How well do first-principles methods describe C7H9N (Fdd2)?

Volume. Calculations give 9.093 Å³/atom with r2SCAN+D4, 8.687 Å³/atom with PET-OMAD-S+D3(BJ) (machine-learned potential), 8.917 Å³/atom with r2SCAN+rVV10, 8.928 Å³/atom with rVV10, 8.972 Å³/atom with PET-OMat-S+D3(BJ) (machine-learned potential), 8.8 Å³/atom with vdW-DF3-opt2, 8.982 Å³/atom with r2SCAN+D3(BJ) and 9.145 Å³/atom with HSE06+D3. Measurements give 9.48 Å³/atom (120 K, diffraction).